Calculated properties

Within PBE, CdSc [Pm-3m, #221] (on the lattice of ScAg) is found to have an elastic tensor component C44 of 74.56 GPa and a ν_VRH of 0.325.
Within SevenNet-l3i5 (machine-learned potential), LiPd [P-6m2] is found to have an elastic tensor component C44 of 18.46 GPa, a ν_VRH of 0.345, a longitudinal acoustic velocity (polycrystalline average) of 4.119 km s⁻¹, a transverse elastic wave velocity in the polycrystal of 2.006 km s⁻¹ and a Debye temperature from elastic constants of 276.8 K.
Within MACE-MPA-0 (machine-learned potential), CoPtAl2 [P4/mmm] is found to have an elastic tensor component C44 of 95.93 GPa, a ν_VRH of 0.342, a longitudinal acoustic velocity (polycrystalline average) of 5.453 km s⁻¹, a transverse elastic wave velocity in the polycrystal of 2.670 km s⁻¹ and a Debye temperature from elastic constants of 377.4 K.
Within PET-OMat-S (machine-learned potential), NbHf4N5 [I4/mmm, #139] is found to have an elastic tensor component C44 of 89.57 GPa, a ν_VRH of 0.289, a longitudinal acoustic velocity (polycrystalline average) of 5.858 km s⁻¹, a transverse elastic wave velocity in the polycrystal of 3.192 km s⁻¹ and a Debye temperature from elastic constants of 469.0 K.
LuTiSO6 [P312] was studied in MACE-MPA-0 (machine-learned potential), where its elastic tensor component C44 equals 70.17 GPa.
Pb2Mo [P6222, #180] was studied in LDA, where its elastic tensor component C44 equals 54.74 GPa, its ν_VRH equals 0.300, its longitudinal acoustic velocity (polycrystalline average) equals 3.685 km s⁻¹, its transverse elastic wave velocity in the polycrystal equals 1.970 km s⁻¹ and its Debye temperature from elastic constants equals 239.2 K.
Within PET-OMAD-S (machine-learned potential), Nb2TiN3 [P-3m1, #164] is found to have an elastic tensor component C44 of 188.7 GPa, a ν_VRH of 0.297, a longitudinal acoustic velocity (polycrystalline average) of 7.883 km s⁻¹, a transverse elastic wave velocity in the polycrystal of 4.238 km s⁻¹ and a Debye temperature from elastic constants of 651.6 K.
Within PET-MAD-S 1.6 (machine-learned potential), RuWC [R3m, #160] is found to have an elastic tensor component C44 of 133.2 GPa, a ν_VRH of 0.329, a longitudinal acoustic velocity (polycrystalline average) of 5.881 km s⁻¹, a transverse elastic wave velocity in the polycrystal of 2.969 km s⁻¹ and a Debye temperature from elastic constants of 437.9 K.
Within GFN1-xTB (tight binding), Ga5P4As [R3m, #160] is found to have an elastic tensor component C44 of 33.40 GPa.
CdHgSSe [P3m1] was studied in Stillinger-Weber (force field), where its elastic tensor component C44 equals 25.37 GPa, its ν_VRH equals 0.292, its longitudinal acoustic velocity (polycrystalline average) equals 3.790 km s⁻¹, its transverse elastic wave velocity in the polycrystal equals 2.053 km s⁻¹ and its Debye temperature from elastic constants equals 229.0 K.
In experiments on unstrained TiN (Fm-3m), the Poisson's ratio is 0.25, the longitudinal speed of sound is 9.4 km/s (Brillouin scattering), the transverse speed of sound is 5.72 km/s (Brillouin scattering) and the Debye temperature is 650 K. In experiments on unstrained TiN (cubic, Fm-3m), the C44 is 163 GPa. Within PBEsol, titanium mononitride [Fm-3m, #225] (on the lattice of ScN) is found to have an elastic tensor component C44 of 138.2 GPa, a ν_VRH of 0.156, a longitudinal acoustic velocity (polycrystalline average) of 7.830 km s⁻¹, a transverse elastic wave velocity in the polycrystal of 4.998 km s⁻¹ and a Debye temperature from elastic constants of 732.6 K.
Experimentally, CuInTe2 (I-42d) has a longitudinal speed of sound of 3.52 km/s (at room temperature, by ultrasonic pulse-echo, on a polycrystal) and a transverse speed of sound of 1.85 km/s (at room temperature, by ultrasonic pulse-echo, on a polycrystal). Experimentally, CuInTe2 (chalcopyrite, I-42d) has a Debye temperature of 195 K (calorimetric, 0 K value, low-temperature specific heat). Experimentally, CuInTe2 (I-42d) has a Poisson's ratio of 0.313. Within PET-MAD-S 1.6 (machine-learned potential), copper indium telluride [R-3m, #166] is found to have an elastic tensor component C44 of 26.63 GPa, a ν_VRH of 0.351, a longitudinal acoustic velocity (polycrystalline average) of 3.368 km s⁻¹, a transverse elastic wave velocity in the polycrystal of 1.613 km s⁻¹ and a Debye temperature from elastic constants of 185.2 K.
AlWTi [P-6m2, #187] was studied in EAM (force field), where its elastic tensor component C44 equals 4.01 GPa and its ν_VRH equals 0.413.
CdHgS2 [P63mc, #186] was studied in PET-OMAD-S (machine-learned potential), where its elastic tensor component C44 equals 12.62 GPa, its ν_VRH equals 0.382, its longitudinal acoustic velocity (polycrystalline average) equals 3.574 km s⁻¹, its transverse elastic wave velocity in the polycrystal equals 1.563 km s⁻¹ and its Debye temperature from elastic constants equals 179.6 K.
As measured, Cu (Fm-3m) has a C44 of 75.4 GPa (fcc), a Poisson's ratio of 0.34 (fcc, 293 K), a longitudinal speed of sound of 4.76 km/s (293 K, ultrasonic), a transverse speed of sound of 2320 m/s (A1 (fcc)) and a Debye temperature of 343 K (low-temperature value). Within PBE, Cu [Fm-3m] is found to have an elastic tensor component C44 of 78.13 GPa, a ν_VRH of 0.340, a longitudinal acoustic velocity (polycrystalline average) of 4.862 km s⁻¹, a transverse elastic wave velocity in the polycrystal of 2.394 km s⁻¹ and a Debye temperature from elastic constants of 349.2 K.
AlGa2C2 [I4/mmm, #139] was studied in MACE-MPA-0 (machine-learned potential) (remark: doubtful: it relaxed to a cell whose proportions differ from the given one's by over 8%), where its elastic tensor component C44 equals 3.52 GPa.
AlGaInP3 [P3m1, #156] (on the lattice of InGaAlAs3) was studied in PET-OMat-S (machine-learned potential), where its elastic tensor component C44 equals 32.24 GPa, its ν_VRH equals 0.139, its longitudinal acoustic velocity (polycrystalline average) equals 5.116 km s⁻¹, its transverse elastic wave velocity in the polycrystal equals 3.311 km s⁻¹ and its Debye temperature from elastic constants equals 367.0 K.
WZrNbN3 [I4mm, #107] was studied in MACE-MPA-0 (machine-learned potential), where its elastic tensor component C44 equals 66.55 GPa, its highest Gamma-point phonon wavenumber of the calculated cell equals 623.0 cm⁻¹, its ν_VRH equals 0.356, its longitudinal acoustic velocity (polycrystalline average) equals 6.935 km s⁻¹, its transverse elastic wave velocity in the polycrystal equals 3.277 km s⁻¹ and its Debye temperature from elastic constants equals 487.3 K.
RuCoIrSi6 [P3m1] was studied in PET-OMat-S (machine-learned potential), where its elastic tensor component C44 equals 58.90 GPa, its ν_VRH equals 0.384, its longitudinal acoustic velocity (polycrystalline average) equals 5.790 km s⁻¹, its transverse elastic wave velocity in the polycrystal equals 2.515 km s⁻¹ and its Debye temperature from elastic constants equals 346.1 K.
When Ag (Fm-3m) is measured, the C44 is 46.1 GPa (A1, single crystal, 298 K, adiabatic), the Poisson's ratio is 0.354 (isotropic-solid value), the longitudinal speed of sound is 3.646 km/s (298 K, quasi-isotropic), the transverse speed of sound is 1.6 km/s (isotropic) and the Debye temperature is 225 K (compiled low-temperature limit). Within PBE, fcc elemental silver is found to have an elastic tensor component C44 of 41.01 GPa, a ν_VRH of 0.365, a longitudinal acoustic velocity (polycrystalline average) of 3.562 km s⁻¹, a transverse elastic wave velocity in the polycrystal of 1.642 km s⁻¹ and a Debye temperature from elastic constants of 210.8 K.
AlIn6As7 [R3m, #160] was studied in PET-MAD-S 1.6+D3(BJ) (machine-learned potential), where its elastic tensor component C44 equals 22.41 GPa, its ν_VRH equals 0.311, its hardness (Vickers, empirical estimate) equals 3.902 GPa, its longitudinal acoustic velocity (polycrystalline average) equals 4.172 km s⁻¹, its transverse elastic wave velocity in the polycrystal equals 2.184 km s⁻¹ and its Debye temperature from elastic constants equals 242.0 K.
Within PET-OMAD-S (machine-learned potential), ZnSiN2 [R3m] is found to have an elastic tensor component C44 of 74.86 GPa, a ν_VRH of 0.284, a longitudinal acoustic velocity (polycrystalline average) of 7.938 km s⁻¹, a transverse elastic wave velocity in the polycrystal of 4.358 km s⁻¹ and a Debye temperature from elastic constants of 661.3 K.
Within PET-OMAD-S (machine-learned potential), Al3Nb2Zr3 [P63/mcm, #193] is found to have an elastic tensor component C44 of 44.50 GPa, a ν_VRH of 0.323, a longitudinal acoustic velocity (polycrystalline average) of 5.336 km s⁻¹, a transverse elastic wave velocity in the polycrystal of 2.731 km s⁻¹ and a Debye temperature from elastic constants of 342.5 K.
Within MACE-MPA-0 (machine-learned potential), Zr2V3Ni [R-3m] is found to have an elastic tensor component C44 of 38.27 GPa, a ν_VRH of 0.370, a longitudinal acoustic velocity (polycrystalline average) of 5.037 km s⁻¹, a transverse elastic wave velocity in the polycrystal of 2.286 km s⁻¹ and a Debye temperature from elastic constants of 304.1 K.
In the lab, NiCoFe (Fm-3m) shows a Poisson's ratio of 0.35 (polycrystal). Within EAM (force field), NiCoFe [P3m1, #156] is found to have an elastic tensor component C44 of 48.96 GPa, a ν_VRH of 0.340, a longitudinal acoustic velocity (polycrystalline average) of 5.179 km s⁻¹, a transverse elastic wave velocity in the polycrystal of 2.548 km s⁻¹ and a Debye temperature from elastic constants of 381.0 K.
Ga2InAs3 [P3m1, #156] was studied in PBEsol (remark: doubtful), where its elastic tensor component C44 equals 30.82 GPa, its ν_VRH equals 0.284, its hardness (Vickers, empirical estimate) equals 4.785 GPa, its longitudinal acoustic velocity (polycrystalline average) equals 4.411 km s⁻¹, its transverse elastic wave velocity in the polycrystal equals 2.422 km s⁻¹ and its Debye temperature from elastic constants equals 276.6 K.
Within MACE-MPA-0 (machine-learned potential), Nb3Co3Ge2Si [P-6] is found to have an elastic tensor component C44 of 132.1 GPa.
Within MACE-MPA-0 (machine-learned potential), GeSi2 [I-4m2, #119] is found to have an elastic tensor component C44 of 57.43 GPa, a ν_VRH of 0.260, a hardness (Vickers, empirical estimate) of 6.753 GPa, a longitudinal acoustic velocity (polycrystalline average) of 6.414 km s⁻¹, a transverse elastic wave velocity in the polycrystal of 3.653 km s⁻¹ and a Debye temperature from elastic constants of 436.3 K.
AlInScN3 [P3m1, #156] was studied in MACE-MPA-0 (machine-learned potential), where its elastic tensor component C44 equals 99.26 GPa, its ν_VRH equals 0.273, its longitudinal acoustic velocity (polycrystalline average) equals 7.803 km s⁻¹, its transverse elastic wave velocity in the polycrystal equals 4.358 km s⁻¹ and its Debye temperature from elastic constants equals 649.7 K.
Within SevenNet-0 (machine-learned potential), AlYN2 [P3m1, #156] is found to have an elastic tensor component C44 of 22.78 GPa, a ν_VRH of 0.380, a longitudinal acoustic velocity (polycrystalline average) of 6.262 km s⁻¹, a transverse elastic wave velocity in the polycrystal of 2.760 km s⁻¹ and a Debye temperature from elastic constants of 377.8 K.
Within MACE-MPA-0 (machine-learned potential), Ru4Mn2NbTa [R-3m, #166] is found to have an elastic tensor component C44 of 102.5 GPa.
In the lab, As (R-3m) shows a Debye temperature of 282 K (compiled low-temperature limit). Within LDA, simple cubic arsenic is found to have an elastic tensor component C44 of 26.37 GPa, a ν_VRH of 0.302, a longitudinal acoustic velocity (polycrystalline average) of 4.830 km s⁻¹, a transverse elastic wave velocity in the polycrystal of 2.570 km s⁻¹ and a Debye temperature from elastic constants of 319.6 K.